compound & space group & system & method & result & experimental value \\
\hline
Lu₂S₃ & R-3c & - & r2SCAN & lattice constant a 6.726 Å; lattice constant c 18.22 Å; density 6.227 g/cm³; mean distance to the nearest neighbour 2.651 Å & a = 6.722, c = 18.16 Å (ε, Al2O3 structure), density 6.26 g/cm³ (rhombohedral, 298 K) \\
TiNbSr₂O₆ & P4/mmm & biaxial ε∥ = -3%, (110) plane & PBEsol & lattice constant a 3.951 Å; lattice constant c 7.678 Å; density 5.715 g/cm³; mean distance to the nearest neighbour 2.090 Å; shortest distance from O to its first shell of neighbours 1.899 Å; longest distance from O to its first shell of neighbours 1.976 Å & - \\
Nb₄C₃Si & P6₃/mmc & -3% axial strain in the [0001] direction & r2SCAN & lattice constant a 3.224 Å; lattice constant c 22.09 Å; density 7.277 g/cm³; mean distance to the nearest neighbour 2.266 Å; shortest distance from C to its first shell of neighbours 2.196 Å; longest distance from C to its first shell of neighbours 2.265 Å & - \\
ZrSi₃O₈ & R3m & - & PBE & lattice constant a 5.468 Å; lattice constant c 28.10 Å; density 2.077 g/cm³; mean distance to the nearest neighbour 1.648 Å; shortest distance from Si to its first shell of neighbours 1.607 Å; longest distance from Si to its first shell of neighbours 1.656 Å & - \\
InAlSb2 & P3m1 & +1% biaxial strain in the (0001) plane & PBEsol & lattice constant a 4.514 Å; lattice constant c 7.326 Å; density 4.948 g/cm³; mean distance to the nearest neighbour 2.720 Å; shortest distance from Sb to its first shell of neighbours 2.678 Å; longest distance from Sb to its first shell of neighbours 2.827 Å & - \\
hexagonal Na₃Sb & P6₃/mmc & pressurized to 1.5 GPa & r2SCAN & lattice constant a 5.218 Å; lattice constant c 9.262 Å; density 2.900 g/cm³; mean distance to the nearest neighbour 3.045 Å; shortest distance from Sb to its first shell of neighbours 3.013 Å; longest distance from Sb to its first shell of neighbours 3.383 Å & Na3Sb (hexagonal, P63/mmc) at ambient pressure: density 2.67 g/cm³ (calculated density); Na3Sb (α, hexagonal, P63/mmc) at ambient pressure: a = 5.36, c = 9.5 Å \\
GeSb₂S₄ & R3m & +1% axial strain in the [0001] direction & r2SCAN+rVV10 & lattice constant a 3.830 Å; lattice constant c 38.78 Å; density 4.493 g/cm³; mean distance to the nearest neighbour 2.640 Å; shortest distance from Sb to its first shell of neighbours 2.641 Å; longest distance from Sb to its first shell of neighbours 2.897 Å & - \\
AgZnPt₂ & P4/mmm & biaxial ε∥ = -3%, (001) plane & PBEsol & lattice constant a 3.836 Å; lattice constant c 3.986 Å; density 15.95 g/cm³; mean distance to the nearest neighbour 2.712 Å; shortest distance from Ag to its first shell of neighbours 2.712 Å; longest distance from Ag to its first shell of neighbours 2.766 Å & - \\
Ge5C7 & Cm & - & r2SCAN & lattice constant a 13.46 Å; lattice constant b 2.853 Å; lattice constant c 7.811 Å; density 5.032 g/cm³; mean distance to the nearest neighbour 1.757 Å; β of the conventional cell 100.4 ° & - \\
Ge₂Si₃C₃Sn₂ & P3m1 & - & rev-vdW-DF2 & lattice constant a 3.318 Å; lattice constant c 17.75 Å; density 4.933 g/cm³; mean distance to the nearest neighbour 2.078 Å & - \\
PbV₃ & P6₃/mmc & - & r2SCAN & lattice constant a 5.730 Å; lattice constant c 4.527 Å; density 9.288 g/cm³; mean distance to the nearest neighbour 2.594 Å; shortest distance from V to its first shell of neighbours 2.501 Å; longest distance from V to its first shell of neighbours 3.230 Å & - \\
La2HgPbSi2 & Imm2 & +0.75% uniaxial strain along [100] & PBEsol & lattice constant a 4.410 Å; lattice constant b 4.547 Å; lattice constant c 15.14 Å; density 8.111 g/cm³; mean distance to the nearest neighbour 2.791 Å; shortest distance from Si to its first shell of neighbours 2.476 Å & - \\
Cs2Ge2Cl3Br3 & P-4m2 & - & PBE & lattice constant a 5.491 Å; lattice constant c 10.95 Å; density 3.809 g/cm³; mean distance to the nearest neighbour 2.945 Å; shortest distance from Cs to its first shell of neighbours 3.815 Å; longest distance from Cs to its first shell of neighbours 3.940 Å & - \\
In2Ga2Se3Te & P3m1 & -0.8% biaxial strain in the (0001) plane & r2SCAN+D3(BJ) & lattice constant a 3.935 Å; lattice constant c 16.83 Å; density 5.397 g/cm³; mean distance to the nearest neighbour 2.592 Å; shortest distance from Se to its first shell of neighbours 2.519 Å; longest distance from Se to its first shell of neighbours 2.624 Å & - \\
GaSc₂P₃ & P-6m2 & - & LDA & lattice constant a 3.645 Å; lattice constant c 9.114 Å; density 4.000 g/cm³; mean distance to the nearest neighbour 2.584 Å & - \\
InGa2Sb3 & P3m1 & - & PBE & lattice constant a 4.489 Å; lattice constant c 11.02 Å; density 5.348 g/cm³; mean distance to the nearest neighbour 2.715 Å & - \\
FeSmSr₂O₅ & Cmc2₁ & - & PBE+U & lattice constant a 7.780 Å; lattice constant b 13.10 Å; lattice constant c 5.879 Å & - \\
GaCuSe₂ & P4/mmm & +1.5% axial strain in the [001] direction & PBEsol & lattice constant a 3.692 Å; lattice constant c 5.243 Å; density 6.766 g/cm³; mean distance to the nearest neighbour 2.611 Å; shortest distance from Cu to its first shell of neighbours 2.611 Å; longest distance from Cu to its first shell of neighbours 2.621 Å & unstrained GaCuSe2 (chalcopyrite, I-42d): density 5.56 g/cm³ \\
CuGe₃Te₄ & Cmmm & - & PBE & lattice constant a 8.260 Å; lattice constant b 11.74 Å; lattice constant c 4.151 Å; density 6.533 g/cm³; mean distance to the nearest neighbour 2.892 Å; shortest distance from Ge to its first shell of neighbours 2.929 Å & - \\
TaPbSe2 & P-6m2 & -2% uniaxial strain along [11-20] & PBEsol & lattice constant a 3.420 Å; lattice constant c 9.364 Å; density 9.692 g/cm³; mean distance to the nearest neighbour 2.680 Å; shortest distance from Pb to its first shell of neighbours 3.017 Å; longest distance from Pb to its first shell of neighbours 3.017 Å & unstrained TaPbSe2 (P-6m2): a = 3.44, c = 9.35 Å (diffraction) \\
ordered CoGe₀.₁₂₅Si₀.₈₇₅ & R3 & - & PBEsol & lattice constant a 6.229 Å; lattice constant c 15.31 Å; density 7.171 g/cm³; mean distance to the nearest neighbour 2.300 Å; shortest distance from Ge to its first shell of neighbours 2.336 Å; longest distance from Ge to its first shell of neighbours 2.743 Å & - \\
BaCaTi2O6 & Imm2 & -3% uniaxial strain along [100] & PBE & lattice constant a 5.460 Å; lattice constant b 7.917 Å; lattice constant c 5.763 Å; density 4.921 g/cm³; mean distance to the nearest neighbour 2.019 Å; shortest distance from Ti to its first shell of neighbours 1.847 Å & - \\
BeLa3PS4 & P-43m & +1.2% biaxial strain in the (111) plane & PBEsol & lattice constant a 6.102 Å; density 4.277 g/cm³; mean distance to the nearest neighbour 2.451 Å; shortest distance from S to its first shell of neighbours 2.084 Å; longest distance from S to its first shell of neighbours 2.098 Å; strain normal to the (111) plane -1.039 % & - \\
B20 CoSi & P2₁3 & biaxial ε∥ = +0.8%, (111) plane & PBEsol & lattice constant a 4.401 Å; density 6.780 g/cm³; mean distance to the nearest neighbour 2.304 Å; shortest distance from Si to its first shell of neighbours 2.287 Å; longest distance from Si to its first shell of neighbours 2.740 Å; strain normal to the (111) plane -0.579 % & unstrained CoSi (P213): density 6.57 g/cm³; unstrained CoSi (cubic B20, P213): a = 4.442 Å (300 K, powder x-ray diffraction) \\